According to PBE, Pb₂TiSnO₆ (P4/mmm) has a bulk modulus of 159 GPa.

At the mBJ level, SnPtS₄ (P2/m) shows an electron effective mass of 0.55 m₀.

When BP (F-43m) is measured, the Knoop hardness is 32 GPa and the Debye temperature is 975 K (adamantine, single crystal). At the PET-OMAD-S (machine-learned potential) level, zinc-blende BP (F-43m) shows a Vickers hardness (empirical model) of 20.15 GPa, an aggregate compressional wave velocity VP of 10.59 km/s, a transverse acoustic velocity vT in polycrystalline form of 6.662 km/s and a Debye temperature from elastic constants of 966.3 K.

At the PBE level, CuBiCl₄ (Cmmm) (remark: doubtful) shows an electron effective mass of 0.50 m₀.

According to MACE-MPA-0 (machine-learned potential), ZrNiSi₄ (R3̄m) has a Voigt–Reuss–Hill shear modulus of 61.81 GPa, a VRH Young's modulus of 155.4 GPa, a c11 of 162.8 GPa, a c12 of 67.68 GPa, a c13 of 66.82 GPa and a c33 of 247.5 GPa.

According to LDA (VWN), BiGaO3 (P63/mmc) has a hole effective mass (harmonic mean over directions) of 1.264 m₀.

At the PBE level, NiAs-type MnSe (P63/mmc) (+3% biaxial strain in the (0001) plane, other dimensions held) shows a magnetization M of 0.00 μ_B/atom.

At the r2SCAN level, Ti2NBr (P-6m2) shows a DOS within ~0.2 eV of EF of 0.462 states/eV per atom and a mean magnitude of the group velocity on the Fermi surface of 3.076 10⁵ m/s.

According to revPBE+D3(BJ), CdZnSeTe (R3m) (biaxial ε∥ = +1.6%, (0001) plane) has a strain energy Es of 3.383 meV atom⁻¹ and a direction-averaged in-plane stress σip (positive for tension) of 1.363 GPa.

At the PBE level, Fe₃CoPt₄ (C2/m) (uniaxial [001] strain of +1%) shows a DOS within ~0.2 eV of EF of 0.641 states/eV per atom, a spin polarization around the Fermi energy of -40.75 %, a highest spin magnetic moment among all atomic sites of 3.026 μ_B, a strain energy Es of 1.065 meV atom⁻¹ and a uniaxial stress (tension positive) of 2.546 GPa.

According to PET-OMat-S (machine-learned potential), TiNb3CN3 (P4/mmm) has a bulk modulus of 280 GPa.

At the RPBE+D3 level, InAl5N3P3 (P3m1) shows a DOS within ~0.4 eV of EF of 0.073 states/eV per atom.

According to PBE, MnCd₂ZnO₄ (P3m1) (cell parameters taken from MgCd₂ZnO₄) has a magnetization M of 0.60 μ_B/atom.

According to PBE, LiSiNO (Pca2₁) (-3.6% axial strain along [010] at fixed cross-section) has a hole effective mass (harmonic mean over directions) of 2.266 m₀, a strain energy Es of 7.217 meV atom⁻¹ and a uniaxial stress (tension positive) of -6.580 GPa.

According to PBE+U, KMnB₃O₆ (P1̄) has a magnetization M of 0.00 μ_B/atom.

At the PBEsol level, zinc-blende ZnS shows an energy relative to the P63mc (form 1) phase of -1.10 meV atom⁻¹.

At the PBE+U level, Gd2LaCo2 (R-3) shows a highest spin magnetic moment among all atomic sites of 7.030 μ_B.

At the PBE+D3 level, ε-Ag3Sn (Pmmn) (-1.5% biaxial strain in the (001) plane) shows a DOS within ~0.2 eV of EF of 0.298 states/eV per atom.

In the lab, Gd2O2Te (I4/mmm) shows a volume of 19.67 Å³/atom (diffraction). At the PBEsol level, gadolinium oxytelluride (I4/mmm) shows a volume of 19.2 Å³ per atom.

As measured, unstrained Bi8Te9 (R-3m) has a volume of 34.02 Å³/atom (diffraction). According to GFN1-xTB (tight binding), Bi₈Te₉ (R3̄m) (biaxial ε∥ = -1%, (0001) plane) has a volume of 30.7 Å³ per atom.

According to PBE+D3(BJ), ordered InSe₀.₅S₀.₅ (P6̄m2) has an a-axis length of 3.945 Å, a unit cell dimension c of 16.42 Å, a density of 5.114 g/cc and a mean distance to the closest neighbouring atom of 2.592 Å.

According to rSCAN, TiMn2 (P63/mmc) (-2.25% biaxial strain in the (0001) plane) has a DOS within ~0.4 eV of EF of 1.155 states/eV per atom.

At the PBEsol level, CoAgCu₄ (R3̄m) shows a magnetization M of 0.27 μ_B/atom.

At the PBE+U level, Cd3Mn2O5 (P-1) shows a volume of 12.8 Å³ per atom.